compound & symmetry & case & method & remark & result & experiment \\
\hline
rhombohedral As$_2$TeI & R$\bar{3}$m, no. 166 & - & rev-vdW-DF2 & - & net spin moment 0.0 μ_B/atom & - \\
monoclinic SnGaKO$_4$ & C2/m, no. 12 & temperature: 300 & Boltzmann equation in PET-MAD, on a structure that the potential relaxed and DFT didn't & - & ratio of coherences' conductivity κ$_C$ to total lattice thermal conductivity at 300 K (Boltzmann equation, machine-learned force field) 8 %; MLIP-BTE ratio of four-phonon to total scattering for heat-conducting modes at T = 300 K 5 %; Λ$_{50}$ at 300 K (phonon BTE, MLIP) 13.7 nm & - \\
trigonal La$_2$C$_2$I & P3$_1$21, no. 152 & - & r²SCAN & - & transport spin polarisation P$_t$ (negative for minority spin) 0.0 %; lowest plasma frequency ω$_p$ along any direction 0.11 eV; largest principal plasma frequency 4.26 eV; electron mean free path–resistivity product λρ_0 22.5 10⁻¹⁶ Ω m²; resistivity–mean free path product along the most favorable axis 15.0 10⁻¹⁶ Ω m²; root-mean-square Fermi speed ⟨v_F²⟩^(1/2) 5.22 10⁵ m/s & - \\
ZrIn2 & I41/amd & - & r²SCAN & - & transport spin polarisation P$_t$ (negative for minority spin) 0.0 %; lowest plasma frequency ω$_p$ along any direction 3.17 eV; largest principal plasma frequency 3.59 eV; electron mean free path–resistivity product λρ_0 25.1 10⁻¹⁶ Ω m²; resistivity–mean free path product along the most favorable axis 22.4 10⁻¹⁶ Ω m²; resistivity × electron MFP, worst axis 33.2 10⁻¹⁶ Ω m² & - \\
cubic AlGaAu & F$\bar{4}$3m, no. 216 & - & r²SCAN, from the optical spectrum & - & Drude plasma energy ħω_p 8.00 eV & - \\
SrTl2Pb & P4/mmm & - & r²SCAN, for the best-conducting or the mean polarisation & - & energy of the first plasmon for the polarisation of highest conductivity or averaged over polarisations 10.62 eV & - \\
PbCl2 & Fm-3m & - & PBEsol, harmonic & - & lowest Γ-point optical phonon frequency (PBEsol, negative if imaginary) 78 1/cm; PBEsol maximum zone-center phonon frequency without the nonanalytic term 177 1/cm; lowest phonon frequency at cell-doubling q-points (PBEsol, negative if imaginary) 33 1/cm; PBEsol frequency of the most unstable phonon mode (negative, or 0 if no mode is unstable) 0 1/cm; maximum phonon frequency (PBEsol) 207 1/cm; mean vibrational frequency calculated with the PBEsol functional 107 1/cm & - \\
rhombohedral Pt$_7$Ir$_2$B & R3m, no. 160 & - & r²SCANh & - & maximum on-site magnetic moment 0.57 Bohr magnetons; J$_s$ 0.31 T & - \\
AuCu3-type Ir$_3$U & - & - & GGA-PBEsol & - & theoretical density 21.12 g/cc; density of states at the Fermi energy 0.85 per eV per atom & - \\
monoclinic BiLiNa$_2$O$_4$ & P2/m, no. 10 & - & GGA-PBEsol & - & theoretical density 5.64 g/cc & - \\
monoclinic InSb$_2$Se$_4$Br & C2/m, no. 12 & - & r²SCAN+rVV10 & - & m$_h$* along the heaviest direction 1.99 m_e; splitting between the top two valence bands at the VBM 0.39 eV; minimum energy separation to the next conduction band for states near the CBM 0.13 eV; smallest separation ΔE$_{min}$ to the next band for near-edge hole states 0.08 eV; average effective mass of the heavier carrier 0.80 m_e; contrast between electron and hole directions 2.8 & - \\
InTlS$_2$-III & - & - & HSE & - & calculated minimum vertical gap between the valence and conduction bands 2.01 eV & InTlS2 (layered, C2/c): smallest direct gap = 2.58 eV (10 K, absorption and reflection spectroscopy) \\
cubic LuSr$_2$SbO$_6$ & Fm$\bar{3}$m, no. 225 & - & r²SCAN, of the electrons alone, at long wavelengths & - & refractive index 1.930; birefringence Δn 0.000 & - \\
trigonal Sc$_2$NBr$_2$ & P$\bar{3}$m1, no. 164 & - & r²SCAN+rVV10 & - & atomic volume 19 Å³ per atom & - \\
triclinic Na$_6$Nb$_3$SbO$_{28}$P$_6$ & P1, no. 1 & - & BEEF-vdW & - & atomic volume 13 Å³ per atom & - \\
rhombohedral TiPbO$_3$ & R3m, no. 160 & - & r²SCAN+rVV10 & without LO-TO splitting & top zone-centre optical mode 581 1/cm & TiPbO3 (tetragonal, P4mm): highest zone-centre phonon = 794 cm⁻¹ (single crystal, A1(LO3) mode, Raman) \\